Calculated properties

barium iridium manganese oxide (Ba₂IrMnO₆) in I4/mmm / r2SCAN / largest spin moment on one atom 4.320 μB
ω-molybdenum / spline MEAM (force field) / volume 16 Å³/atom [experimental value: Mo (Im-3m): volume 15.59 Å³/atom (diffraction)]
SnSSe, sheet, +2.25% uniaxial strain in its plane, at right angles to a shortest lattice vector / PBE / lattice constant a 3.769 Å / lattice constant b 13.38 Å / mean distance to the nearest neighbour 2.655 Å / height between the outermost atoms 3.269 Å / shortest distance from S to its first shell of neighbours 2.615 Å / longest distance from S to its first shell of neighbours 2.652 Å
GaAl₅P₃As₃ in P3m1, (0001) biaxial strain, ε = -1% / PBEsol / volume 21 Å³/atom